DFT results

- half-Heusler FeTaSb: DFT-PBE volume 18 Å³/atom
- TiNbS$_4$ in P$\bar{6}$m2, #187, neutral niobium-on-titanium antisite, 24-atom supercell: DFT (LDA) (remark: doubtful: the cells may differ in a second way, such as a distortion that only some of them made, so their differences needn't come from the stated change) density of states within about 0.4 eV of the Fermi level 0.642 states/eV per atom
- Ni$_2$HfCaC$_2$ in P$\bar{4}$m2, #115, neutral vacancy on the hafnium sublattice, relative to the pure elements, supercell of 24 atoms: DFT (r2SCAN) formation energy 5.7 eV
- hexagonal niobium disilicide, (0001) surface plane, thickness t = 10.9 Å: DFT (LDA) work function 4.3 eV [lab value: NbSi2 (P6222): work function = 4.18 eV (298 K)]
- CoIrGeSi in P2$_1$, #4, (001) surface plane, thickness t = 9.6 Å: SevenNet-l3i5 (machine-learned potential) surface energy 1.3 J/m2
- SrBa$_3$F$_4$Cl$_4$ in I4mm, #107: DFT-PBE static dielectric constant 11
- NbTaY$_2$O$_8$ in C2, #5, neutral vacancy on the yttrium sublattice (site 1 of 2), relative to the pure elements, supercell of 24 atoms: TPSS (remark: doubtful: it includes the strain energy of another functional's geometry) formation energy 14.7 eV
- ZnMg$_4$O$_5$ in R$\bar{3}$m, #166, cadmium on the magnesium site (site 2 of 2), substitution level 1/16: DFT-PBEsol lattice constant a 3.011 Å, lattice constant c 36.81 Å, mean distance from the doped site to its 6 nearest neighbours 2.238 Å, change in volume per atom 2.305 %
- ReNbS$_4$, tantalum on the niobium site in a sheet, 25% Ta-doped: DFT-PBEsol ionization potential 5.8 eV
- WMoS4 in Pmmn, sheet, 2 layers: DFT-PBE ionization potential 5.2 eV
- VZrN$_2$ in P$\bar{3}$m1, #164, neutral vacancy on the zirconium sublattice, biaxially strained by -4.5% in the (0001) plane (ordered-cell indices), supercell of 36 atoms, chemical potentials of the pure elements: DFT-PBEsol formation energy 2.1 eV
- orthorhombic ZnSiN2 in Pna21, (100) surface, 7.9 Å film: PBE+D3(BJ) electron affinity 3.3 eV
- sodium bismuth sulfide in Fdd2, #43, (010) surface plane, thickness t = 8.7 Å: DFT-PBE calculated smallest direct gap 0.912 eV [lab value: NaBiS2 (alloy, Fm-3m): band gap = 1.4 eV (nanostructure, optical absorption)]
- Zr$_3$HfGe$_4$Si$_4$ in C222, #21: DFT-PBEsol mean distance from Hf to its 10 nearest neighbours 2.838 Å
- CdKSb in P4/nmm, #129, (100) surface plane, thickness t = 19.2 Å: DFT (r2SCAN) electron affinity 2.8 eV
- Cu$_6$Ni in C2/m, #12: PET-OMat-S (machine-learned potential) bulk modulus 153 GPa
- MoZrN$_2$ in P$\bar{6}$m2, #187, neutral vacancy on the nitrogen sublattice (next to 3 Mo and 2 Zr), relative to the pure elements, supercell of 32 atoms: MACE-MPA-0 (machine-learned potential) formation energy 0.6 eV
- auricupride (AuCu$_3$), neutral gold-on-copper antisite, 32-atom supercell: PBE+D3 density of states within about 0.4 eV of the Fermi level 0.263 states/eV per atom
- yttrium oxide in R$\bar{3}$c, #167: SevenNet-l3i5 (machine-learned potential) formation energy -3.5 eV/atom [lab value: Y2O3 (cubic, Ia-3): formation enthalpy = -455.4 kcal/mol (298 K)]
- CuPt$_3$ in Pmmm, #47, (110) surface plane, thickness t = 4.5 Å: DFT-PBE work function 5.5 eV
- Pb3O4 in P42/mbc, neutral Pb vacancy (3-fold site), 28-atom cell, O-rich: PW91 formation energy 2.2 eV
- bcc iron, (111) surface plane, thickness t = 11.3 Å: DFT-PBEsol calculated band gap 0.0 eV [lab value: bulk Fe (Im-3m): band gap = 0 eV (a metal, no gap)]
- L12-ordered Au$_3$Ag: DFT-PBEsol bulk modulus 161 GPa
- MgZnSe2 in R3m, (11-20) surface, 4.1 Å film: SevenNet-0 (machine-learned potential) surface energy 0.3 J/m2